Computed values

Formula & Space group & System & Method & Remark & Result & measured \\
\hline
Sc$_2$Te & Immm, No. 71 & - & DFT-r2SCAN & - & DOS at the Fermi level 0.56 per eV per atom & - \\
Ba2SnGe & Amm2 & - & DFT-r2SCAN & - & imaginary part of the interband dielectric function at 0.5 eV 15; imaginary part of the interband dielectric function at 0.75 eV 18; imaginary part of the interband dielectric function at 1 eV 6.9; imaginary part of the interband dielectric function at 1.25 eV 5.0; imaginary part of the interband dielectric function at 1.5 eV 6.2; imaginary part of the interband dielectric function at 2 eV 15 & - \\
Fe$_{22}$Ca$_2$O$_{33}$ & P1, No. 1 & - & r²SCAN+U shifted to the HSE06 gap & - & computed E$_{onset}$ − E$_g$ 0.37 eV; photon energy hν at the 10 per micron onset of direct absorption 2.95 eV; coefficient of direct absorption for 589 nm light 1.4 per μm; maximum theoretical PV efficiency for a 0.5-micrometer-thick absorber (direct absorption only) 20.8 % & - \\
C$_9$H$_{14}$Br$_4$ & P$\bar{1}$, No. 2 & - & r²SCAN+rVV10 & - & avg. Bader vol. (C) 7.8 Å3; avg. Bader vol. (H) 6.2 Å3; avg. Bader vol. (Br) 34.6 Å3 & - \\
AuZr$_2$ScN & P4/mmm, No. 123 & - & DFT-r2SCAN & - & size of the Zr NMR quadrupolar coupling C$_Q$ 62.7 MHz; highest NQR transition frequency for Zr 18.5 MHz; electric field gradient (EFG) V$_{zz}$ at nitrogen nuclei 0.57 ×10²¹ V/m²; EFG asymmetry parameter η at the N site 0.00; size of the N NMR quadrupolar coupling C$_Q$ 0.284 MHz; highest NQR transition frequency for N 0.213 MHz & - \\
Ta3PdN & Cmcm & - & DFT-r2SCAN & metallic, and in good metals electrons carry most of the heat & Pugh's ductility index (B/G) 3.21; longitudinal sound velocity 4.90 km s⁻¹; transverse sound velocity 2.30 km s⁻¹; average acoustic velocity 2.59 km s⁻¹; Debye temperature θ$_D$ 315 K; amorphous limit of the lattice thermal conductivity 0.88 W m-1 K-1 & - \\
Mo$_6$Fe$_6$LaSr$_{11}$O$_{36}$ & P1, No. 1 & - & r²SCAN+U & - & C11 247 GPa; C12 109 GPa; C13 139 GPa; C22 286 GPa; C23 114 GPa; C33 240 GPa & - \\
C$_6$H$_9$BrINO & P2$_1$/c, No. 14 & - & r²SCAN+rVV10 & - & atomic volume 11.9 Å³/atom & volume = 12.40 Å³/atom (200 K, diffraction) \\
Ir$_6$Zr$_2$B & Fm$\bar{3}$m, No. 225 & - & DFT-r2SCAN & metallic, and in good metals electrons carry most of the heat & Pugh's ductility index (B/G) 1.90; longitudinal sound velocity 5.40 km s⁻¹; transverse sound velocity 3.01 km s⁻¹; average acoustic velocity 3.35 km s⁻¹; Debye temperature θ$_D$ 408 K; amorphous limit of the lattice thermal conductivity 1.1 W m-1 K-1 & - \\
ScYb$_3$O$_6$ & R$\bar{3}$, No. 148 & - & DFT-r2SCAN & - & Yb magnetic moment 0.93 μB & - \\
CoHf$_4$Ge & P4/mcc, No. 124 & - & DFT-r2SCAN & - & average net Bader charge per Hf atom 0.88 e; average net Bader charge per Co atom -1.95 e; average net Bader charge per Ge atom -1.57 e & - \\
FeMn$_7$Ca$_5$Sr$_3$O$_{24}$ & Cm, No. 8 & - & r²SCAN+U & - & DOS at the Fermi level 0.047 per eV per atom & - \\
K$_3$SnCO$_7$P & P2$_1$/m, No. 11 & - & DFT-r2SCAN & - & minimum carbon–oxygen bond distance d$_{min}$ 1.27 angstrom; minimum phosphorus–oxygen bond distance d$_{min}$ 1.51 angstrom; minimum tin–oxygen bond distance d$_{min}$ 2.13 angstrom; minimum potassium–oxygen bond distance d$_{min}$ 2.53 angstrom & - \\
In$_4$Au$_3$RhBa$_2$ & P$\bar{4}$m2, No. 115 & - & DFT-r2SCAN & - & hyperbolic window width 0.00 eV; average interband contribution to Im(ε) in the 800–2500 nm range 38 & - \\
Pt$_2$Ni$_2$W & C2/m, No. 12 & - & DFT-r2SCAN & - & nearest-neighbour spacing d(Ni–Ni) 2.57 angstrom; minimum nickel–platinum bond distance d$_{min}$ 2.60 angstrom; minimum tungsten–nickel bond distance d$_{min}$ 2.60 angstrom & - \\
Rb4ZrS4 & P42/nmc & - & r²SCAN+rVV10 & - & avg. Bader vol. (Rb) 30.3 Å3; avg. Bader vol. (Zr) 14.5 Å3; avg. Bader vol. (S) 42.2 Å3 & - \\
Rb$_3$ScO$_6$H$_6$ & R$\bar{3}$c, No. 167 & - & DFT-r2SCAN & - & shear modulus of elasticity 12.2 GPa; Young's modulus E 31.8 GPa; Poisson coefficient 0.30; crystal density 3.14 g/cc; bulk modulus (K) 25.8 GPa; Ranganathan–Ostoja-Starzewski anisotropy index 0.66 & - \\
CoSnO3 & R-3 & - & r²SCAN+U & - & abs(m$_{spin}$) on Co (SOC) 2.61 μB & - \\
SrHfF6 & P21/c & - & DFT-r2SCAN & - & bulk modulus B$_0$ 52 GPa & - \\
BaSr2Ag6 & P6/mmm & - & DFT-r2SCAN & - & DOS at the Fermi level 0.36 per eV per atom & - \\
C$_{17}$H$_{12}$BrF$_5$N$_2$ & P1, No. 1 & - & r²SCAN+rVV10 & - & atomic volume 10.3 Å³/atom & volume = 11.10 Å³/atom (293 K, diffraction) \\
AcSbS3 & P21/m & - & r²SCAN+rVV10 & - & avg. Bader vol. (Ac) 24.6 Å3; avg. Bader vol. (Sb) 21.8 Å3; avg. Bader vol. (S) 27.6 Å3 & - \\
Y2Pd2O5 & P42/m & - & DFT-r2SCAN & - & ab-plane effective electron mass 2.0 m₀; c-axis electron effective mass 1.3 m₀ & - \\
Ba3ZnO4 & R-3c & - & DFT-HSE06 & - & computed smallest direct gap 3.50 eV; bandgap calculated with spin–orbit coupling (SOC) 3.47 eV & - \\
Ba5In2Al3Sn & P-6m2 & - & DFT-r2SCAN & - & DOS at the Fermi level 0.36 per eV per atom & - \\
SnInF$_6$ & Fm$\bar{3}$m, No. 225 & Mössbauer hyperfine parameters of 119Sn & DFT-r2SCAN & - & Sn Mössbauer shift δ (w.r.t. CaSnO$_3$ or SnO$_2$) 1.70 mm/s; nuclear quadrupole splitting of Sn 0.00 mm/s & - \\
C$_9$H$_{16}$N$_2$O$_3$ & P$\bar{1}$, No. 2 & - & r²SCAN+rVV10 & - & C44 9.4 GPa; C55 9.7 GPa; C66 9.5 GPa; C14 0.4 GPa; C15 1.2 GPa; C16 -0.3 GPa & - \\
PbNi$_2$Er$_2$ & Cmmm, No. 65 & - & DFT-r2SCAN & - & E$_f$ -0.56 eV atom⁻¹ & - \\
CdGeI$_4$ & C2/m, No. 12 & - & r²SCAN + spin-orbit coupling & - & valence-band spin splitting 0.00 meV; k-linear spin-splitting coefficient of the valence band 0.00 eV Å; SOC-induced conduction-band spin splitting 0.00 meV; CB spin-splitting coefficient α 0.00 eV Å & - \\
BaZrO$_3$ (barium zirconate) & Imma, No. 74 & - & DFT-r2SCAN & - & electron effective mass for density of states calculations 1.5 m₀; effective conduction band density of states (300 K) 4.5e+19 cm^-3; ΔE to next CB 0.00 eV; hole mass 2.1 m₀; hole DOS effective mass 6.8 m₀; N$_v$ at 300 K 4.5e+20 cm^-3 & - \\
TiNdO$_3$ & Pnma, No. 62 & - & r²SCAN+U shifted to the HSE06 gap & 4f levels left out & computed E$_{onset}$ − E$_g$ 0.38 eV; photon energy hν at the 10 per micron onset of direct absorption 2.56 eV; coefficient of direct absorption for 589 nm light 0.033 per μm; maximum theoretical PV efficiency for a 0.5-micrometer-thick absorber (direct absorption only) 13.3 % & - \\
Be$_2$AgCsCl$_6$ & C2/c, No. 15 & - & r²SCAN+rVV10 & - & computed E$_{gap}$ 4.23 eV & - \\